Computed values

With PBE, we obtain for a neutral vacancy on the O sublattice (site 6 of 6) in Hf3NbO8 (Pmm2) (relative to the pure elements, supercell of 24 atoms) a formation enthalpy of 6.0 eV.

Calculations on AlIn2PSb2 (Cm) with PET-OMAD-S (machine-learned potential) yield a θD from elastic constants of 233.7 K.

Calculations on As3Ca2Cs3Rb2 (Imm2) with AM05 yield a cell volume per atom of 38 Å³ per atom.

Calculations on Na2MnCl4 (Pbam) with revPBE yield a max. atomic spin moment ms of 4.658 μ_B.

With PBE, we obtain for ordered AlIn0.5Ga0.5NAs (Cmm2) a density of 4.898 g/cm3, an average nearest-neighbor distance of 2.125 angstrom, a length of lattice vector a of 6.632 angstrom, a cell length b of 7.817 angstrom, a unit-cell parameter c of 5.446 angstrom and an average distance from In to its 2 nearest neighbors of 2.320 angstrom.

Calculations on neutral antisite Ga on the Al sublattice (site 3 of 3) in ordered Ga0.625Al0.375As (P3m1) (relative to the pure elements, supercell of 48 atoms) with PBE+D3 (remark: doubtful: it includes the strain energy of another functional's geometry) yield a formation enthalpy of 0.3 eV.

Calculations on a neutral Sn-on-Si antisite in Mg2SnSiN4 (I-4) (40-atom cell, from the pure elements) with r2SCAN (remark: doubtful: it includes the strain energy of another functional's geometry) yield a formation enthalpy of 3.5 eV.

With PBE, we obtain for a neutral Y vacancy in YAl2N3 (P-3m1) (24-atom cell) (remark: doubtful: the moment doesn't fit the electron count, so bands are partly filled on this k-mesh) a total spin moment ms of the cell of 2.706 μ_B and a max. atomic spin moment ms of 0.203 μ_B.

Calculations on a Zr dopant on a Hf site in Hf2N4TiV (Cmmm) (doped with 25% zirconium) with PBEsol yield a density of electronic states g(E) within roughly 0.4 eV on either side of the Fermi level of 0.443 states/eV per atom, a spin polarization ratio near the Fermi energy of 4.58 %, a total spin moment ms of the cell of 1.783 μ_B and a max. atomic spin moment ms of 1.108 μ_B.

With HSE06@PBE, we obtain for a (010)-oriented surface of ordered Ga0.5Al0.5N (Pmc2_1) (5.5 Å thin film) an E_vac − E_VBM of 6.6 eV.

Calculations on an atomically thin sheet of As2GePb (Cm) (thickness 1 layer) with PBE+D3(BJ) (remark: doubtful) yield an EA of 4.3 eV.

With r2SCAN+D3(BJ), we obtain for a Te dopant on a S site (site 3 of 3) in ordered Hf0.5Zr0.5S1.5Se0.5 (P3m1) (1 in every 12 substituted) a length of lattice vector a of 3.690 angstrom, a unit-cell parameter c of 12.16 angstrom, a mean distance between the dopant and its 3 nearest neighbours of 2.874 angstrom and a volumetric strain based on volume per atom of 3.308 %.

Calculations on a (10-10)-oriented surface of wurtzite CGe (P6_3mc) (11.3 Å film with H-terminated surfaces) with PBE+D3(BJ) yield an EA of 1.8 eV.

In the lab, undoped S2W (P63/mmc) shows a band gap of 1.35 eV (indirect, bulk). Calculations on a Nb dopant on a W site in tungstenite (S2W) (P6_3/mmc) (1 in every 8 substituted) with GFN1-xTB (tight binding) yield a calculated maximum gap around the Fermi energy of 1.440 eV and a calculated occupied-unoccupied gap of 0.000 eV.

Experiment gives Br3CdCs (P63/mmc) an optical gap of 4.1 eV (experimental value quoted from earlier work). With r2SCAN, we obtain for cubic perovskite Br3CdCs (Pm-3m) a calculated maximum gap around the Fermi energy of 1.400 eV and a calculated occupied-unoccupied gap of 1.400 eV.

Calculations on neutral antisite Pb on the Sn sublattice in PbSSeSn (Pmm2) (relative to the pure elements, supercell of 32 atoms) with r2SCAN yield a formation enthalpy of -0.5 eV.